Calculated properties

| Crystal | Space group | Case | Functional | Remark | Result | lab value |
|---|---|---|---|---|---|---|
| tausonite (TiSrO3) | - | uniaxial [001] strain of -1.5% | LAK | - | theoretical E_g^dir 2.804 eV | unstrained TiSrO3 (cubic perovskite, Pm-3m): smallest direct gap 3.75 eV (Γ-Γ) |
| FeCoPdNi intermetallic | Pmmm | - | MACE-MPA-0 (machine-learned potential) | - | compression modulus 181 GPa | - |
| ScBiFe2O6 | R3 | spins ferromagnetic | GGA-PBEsol | - | density of states N(E) averaged over approximately E_F ± 0.2 eV 0.511 states/eV per atom; spin polarisation near the Fermi level -99.84 %; largest local spin magnetic moment μ_spin 3.536 μB | - |
| chalcopyrite ZnSiP2 | I-42d | - | GGA-PBEsol | - | harmonic mean of the directional hole effective masses 0.263 m_e | hole mass 0.4 m_e (300 K, Hall effect) |
| HgZnSeTe | R3m | - | GGA-PBE | - | mean atomic volume 30.1 Å3/atom | - |
| fluorite-type SrCl2 | Fm-3m | CaF2-type starting structure | GGA-PBE | doubtful: it includes the strain energy of another functional's geometry | enthalpy of formation -2.54 eV per atom | formation enthalpy -828.9 kJ/mol, or -2.864 eV/atom (cubic, 298 K) |
| orthorhombic-I HfO2 | Pbca | - | GGA-PBEsol | - | theoretical band gap E_g 3.93 eV | HfO2 (monoclinic, P21/c): band gap 5.7 eV |
| Cd2HgTe3 (cadmium mercury telluride) | I-4m2 | - | Stillinger-Weber (force field) | - | mean atomic volume 33.9 Å3/atom | - |
| Ag2Ba2CS | P-6m2 | - | PET-MAD-S 1.6 (machine-learned potential) | - | enthalpy of formation -0.19 eV per atom | - |
| Cu3PTe4 | I-42m | - | r²SCAN | - | mean atomic volume 25.6 Å3/atom | - |
| SnSi2 (tin silicide) | I4/mmm | -2.25% (110) biaxial strain | MACE-MPA-0 (machine-learned potential) | - | mean atomic volume 19.3 Å3/atom | - |
| VFe2Al intermetallic | Fm-3m | uniaxial [001] strain of -4.5% | GGA-PBE | - | mean atomic volume 11.4 Å3/atom | - |
| CdGa2S4 (cadmium gallium sulfide) | Cccm | - | PET-OMat-S (machine-learned potential) | - | enthalpy of formation -0.53 eV per atom | - |
| In6PAs5 | Pm | shear strain of +3% between the [001] and [100] directions | r²SCAN | - | theoretical band gap E_g 0.16 eV | - |
| Tl2CrMnCl6 (thallium chromium manganese chloride) | P4/mmm | - | RPBE | - | net magnetic moment μ 0.90 μB per atom | - |
| TaSe2 (tantalum selenide) | P63/mmc | - | vdW-DF-C09 | - | mean atomic volume 21.8 Å3/atom | volume 21.58 Å³/atom (diffraction) |
| InGaAl2O6 | Cm | - | RPBE | doubtful | harmonic mean of the directional hole effective masses 3.021 m_e | - |
| LaCoAl4 | Pmma | - | GGA-PBEsol | - | density of states N(E) averaged over approximately E_F ± 0.4 eV 0.305 states/eV per atom | - |
| TaP (tantalum phosphide) | P-6m2 | using the MoP cell parameters | revPBE | - | density of states N(E) averaged over approximately E_F ± 0.2 eV 0.155 states/eV per atom; average Fermi velocity 4.478 10⁵ m/s | - |
| MoCrO6 | Amm2 | +1.5% biaxial strain in the (001) plane, other dimensions held | LAK | - | harmonic mean of the directional hole effective masses 1.592 m_e | - |
| V4Au5 | I4/mmm | - | GGA-PBEsol | - | density of states N(E) averaged over approximately E_F ± 0.2 eV 0.787 states/eV per atom | - |
| spinel Cr2MnS4 | Fd-3m | - | r²SCAN | not the ground state | mean atomic volume 18.5 Å3/atom | volume 18.45 Å³/atom (diffraction) |
| rutile GeO2 | - | uniaxial [110] strain of -0.75% | rigid-ion Morse (force field) | - | mean atomic volume 9.4 Å3/atom | unstrained GeO2 (P42/mnm): volume 9.23 Å³/atom (diffraction) |
| SnSe (tin selenide) | Cmcm | - | vdW-DF-C09 | - | mean atomic volume 26.5 Å3/atom | SnSe (Fm-3m): volume 27.27 Å³/atom (diffraction) |